Pb3Ti2SnO9 (space group Cm), under uniaxial strain of -1% in the [001] direction by MACE-MPA-0 (machine-learned potential) -> volume 15 Å³ per atom
B2S2Te (space group I41md), under uniaxial strain of -1.2% in the [110] direction by PET-MAD-S 1.6 (machine-learned potential) -> volume 17 Å³ per atom
AuAg (space group Pm-3m) by PET-OMat-S (machine-learned potential) -> volume 18 Å³ per atom
LiCaGa2 (space group F-43m) by PBEsol -> volume 19 Å³ per atom
indium (space group Pm-3m) by LDA -> volume 26 Å³ per atom; vs observed: In (I4/mmm): volume = 25.49 Å³/atom (diffraction)
In2AlN3 (space group Imm2) by SevenNet-l3i5+D3(BJ) (machine-learned potential) -> volume 14 Å³ per atom
Pb4Sn2P2O13 (space group Imm2) by SevenNet-l3i5 (machine-learned potential) -> volume 13 Å³ per atom
CdZnAsBr (space group R3m) by MACE-MPA-0 (machine-learned potential) -> volume 31 Å³ per atom
TiTaWCo9 (space group P4mm) by MACE-MPA-0 (machine-learned potential) -> volume 12 Å³ per atom
4H-silicon carbide, at p = 10 GPa by Tersoff (force field) -> volume 10 Å³ per atom; vs observed: SiC (R3m) at ambient pressure: volume = 10.35 Å³/atom (diffraction)
ordered HfGe0.75Sn0.25 (space group R3m) by PET-MAD-S 1.6 (machine-learned potential) (remark: doubtful: it relaxed to a cell whose proportions differ from the given one's by over 8%) -> volume 21 Å³ per atom
Sc3In2AlN6 (space group C2/m), -2.4% biaxial strain in the (001) plane by MACE-MPA-0+D3(BJ) (machine-learned potential) -> volume 11 Å³ per atom
ordered In0.5Ga0.5O (space group R3m) by MACE-MPA-0+D3(BJ) (machine-learned potential) -> volume 16 Å³ per atom
Rb2AgSbCl6 (space group Fm-3m), (111)-plane biaxial strain: +2.4% by PBEsol -> volume 29 Å³ per atom
Hf3Si3As8 (space group Imm2) by r²SCAN -> volume 22 Å³ per atom
Hf2Ta3WC6 (space group Cm), (001)-plane biaxial strain: +2% by PBE -> volume 12 Å³ per atom
LaNiSi (space group I41md), (001)-plane biaxial strain: -3% by PBEsol -> volume 19 Å³ per atom
hexagonal diamond silicon (space group P63/mmc), (0001)-plane biaxial strain: +3.6% by r²SCAN -> volume 21 Å³ per atom; vs observed: unstrained Si (Fd-3m): volume = 20.02 Å³/atom (298 K, diffraction)
InGaAl2N4 (space group P3m1) by rSCAN -> volume 12 Å³ per atom
Pt3PdGe4 (space group Pm), under uniaxial strain of +2% in the [010] direction by PBE -> volume 17 Å³ per atom
ordered Zr0.25Ti0.75Si2 (space group Amm2), under uniaxial strain of -0.8% in the [010] direction by PBEsol -> volume 14 Å³ per atom
Co2CuAl3 (space group C2/m), (001)-plane biaxial strain: -3.6% by EAM (force field) (remark: doubtful: it relaxed to a cell whose proportions differ from the given one's by over 8%) -> volume 13 Å³ per atom
Ge5C3 (space group P3m1), at p = 12 GPa by PBEsol -> volume 12 Å³ per atom
MnFeAu2 (space group Pmmm) by PBEsol -> volume 15 Å³ per atom